Calculated properties

Within GFN1-xTB (tight binding), In₄Ga₃N₆As in R3m, no. 160 is found to have a volume of 16.0 Å3/atom.
In experiments on CdTiO3 (Pna21), the volume is 11.03 Å³/atom (diffraction). CdTiO3 in R3c was studied in vdW-DF2, where its volume equals 12.5 Å3/atom.